Computed values

formula, symmetry, expt., functional, result
kagome-staircase V₂Ni₃O₈, -, "a = 5.934, b = 11.383, c = 8.238 Å (299 K, diffraction, on the paper's own axes)", RPBE, a 6.009 Å; unit cell dimension b 11.608 Å; unit-cell edge length c 8.358 Å
rock-salt BaO, Fm-3m, "a = 5.539 Å (NaCl type, 298 K)", r²SCAN+rVV10, a 5.518 Å
Ca₅P₃O₁₂F, P6₃/m, "a = 9.39, c = 6.88 Å (fluorapatite, single crystal, natural Durango crystal, minor Cl and rare earths)", vdW-DF2, a 9.572 Å; unit-cell edge length c 6.948 Å
jadarite LiNaHSiB₃O₈, -, -, r²SCAN+D4, a 6.713 Å; unit cell dimension b 13.750 Å; unit-cell edge length c 7.630 Å; beta 124.06 °
monoclinic HfO₂, P2₁/c, "a = 5.116, b = 5.172, c = 5.295 Å (on the paper's own axes)", r²SCAN, a 5.110 Å; unit cell dimension b 5.179 Å; unit-cell edge length c 5.286 Å; beta 99.55 °
C15 Ir₂Y, Fd-3m, a = 7.526 Å (MgCu2 type (C15)), GGA-PBEsol, a 7.492 Å
SnGa₄Se₇, Pc, "a = 7.577, b = 6.666, c = 13.023 Å (293 K, X-ray diffraction, on the paper's own axes)", r²SCANh, a 7.635 Å; unit cell dimension b 6.737 Å; unit-cell edge length c 13.134 Å; beta 106.43 °
CdGdCsSe₃, Cmcm, "a = 4.278, b = 15.832, c = 11.155 Å (153 K, diffraction, on the paper's own axes)", PBE+D3, a 4.265 Å; unit cell dimension b 15.829 Å; unit-cell edge length c 11.097 Å
W₂BiErO₉, Pnma, "a = 32.112, b = 5.64, c = 3.958 Å (293 K, diffraction, on the paper's own axes)", vdW-DF-cx, a 31.908 Å; unit cell dimension b 5.627 Å; unit-cell edge length c 3.919 Å
Th₂S₃, Pnma, "a = 10.99, b = 3.96, c = 10.85 Å (diffraction, on the paper's own axes)", r²SCAN0, a 10.827 Å; unit cell dimension b 3.924 Å; unit-cell edge length c 11.040 Å
CaI2, P-3m1, a = 4.48 Å (CdI2 type), vdW-DF3-opt2, a 4.438 Å; unit-cell edge length c 6.906 Å
uvarovite garnet Cr₂Ca₃Si₃O₁₂, -, "a = 11.999 Å (garnet, 299 K, X-ray diffraction)", r²SCAN+rVV10, a 11.969 Å
AuLaSb₂, P4/nmm, "a = 4.436, c = 10.432 Å (diffraction)", HSE06+D3, a 4.342 Å; unit-cell edge length c 10.388 Å
α-BeSO₄, -, "a = 4.49, c = 6.9 Å (diffraction)", HSEsol, a 4.515 Å; unit-cell edge length c 6.884 Å
UAs₂, P4/nmm, "a = 3.962, c = 8.134 Å", vdW-DF2, a 4.141 Å; unit-cell edge length c 8.628 Å
InSmBa₂Te₅, Cmc2₁, "a = 4.535, b = 20.151, c = 14.086 Å (153 K, diffraction, on the paper's own axes)", optB86b-vdW, a 4.569 Å; unit cell dimension b 20.225 Å; unit-cell edge length c 14.094 Å
ferroelectric TaLiO₃, -, "a = 5.15, c = 13.77 Å (hexagonal, single crystal)", BLYP, a 5.232 Å; unit-cell edge length c 14.052 Å
Cs₂W₃O₁₂Te, P6₃, "a = 7.328, c = 12.408 Å (296 K, diffraction)", B3LYP, a 7.392 Å; unit-cell edge length c 13.063 Å
B27-TiB, -, "a = 6.14, c = 4.57 Å (polycrystal, Debye-Scherrer X-ray powder diffraction, on the paper's own axes)", r²SCAN+rVV10, a 6.092 Å; unit cell dimension b 3.044 Å; unit-cell edge length c 4.549 Å
InPS4, I-4, a = 5.59 Å (tetragonal), MS2, a 5.802 Å; unit-cell edge length c 8.930 Å
C14 Fe₂Sc, -, "a = 4.954, c = 8.104 Å (powder, energy-dispersive XRD at zero pressure)", revTPSS, a 4.851 Å; unit-cell edge length c 7.956 Å
VMoO5, P4/n, "a = 6.608, c = 4.265 Å", r²SCAN, a 6.649 Å; unit-cell edge length c 4.317 Å
CoGa3, P42/mnm, "a = 6.23, c = 6.431 Å (tetragonal)", LAK, a 6.310 Å; unit-cell edge length c 6.604 Å
α-CdSO₄, Pmn2₁, "a = 6.558, b = 4.698, c = 4.719 Å (diffraction, on the paper's own axes)", vdW-DF-cx, a 6.565 Å; unit cell dimension b 4.707 Å; unit-cell edge length c 4.740 Å